Calculated properties

DFT (r2SCAN) run on UN2 in Fm-3m finished: bulk modulus = 270 GPa
DFT (r2SCAN) run on double perovskite YNMO finished: largest atomic moment = 2.60 μB, magnetisation = 0.54 T; vs expt.: ordered moment = 3.12 μB (for Mn, 10 K, neutron powder diffraction), saturation moment per atom = 0.485 μB (polycrystal, magnetisation at 5 K and 5 T)
DFT (r2SCAN) run on monoclinic CaMg3GeN4 in Cm, monoclinic finished: density = 3.49 g/cm³, energy above competing phases = 47 meV/atom, cohesive energy = 4.22 eV/atom
r2SCAN+U run on cubic Li2WO4 (lithium tungsten oxide) in Fd-3m, cubic finished: shear modulus = 39 GPa, Young's modulus = 99 GPa
DFT (r2SCAN) run on orthorhombic BiGaO3 in Pcca, orthorhombic, (010) surface (remark: may be polar) finished: surface energy = 1.99 J/m²
DFT (r2SCAN) run on cubic Ti3CuAl2N in Fd-3m, cubic finished: bulk modulus = 163 GPa
r2SCAN+rVV10 run on InPbBi in Pnma finished: width of the hyperbolic range of photon energy = 0.00 eV, chroma C* = 1, lightness L* = 90.8, redness a* = 0.00, yellowness b* = -1, least plasma energy over polarisations = 4.99 eV
DFT (r2SCAN) run on orthorhombic Sr2ZnAl in Amm2, orthorhombic finished: volume = 32.4 Å³ per atom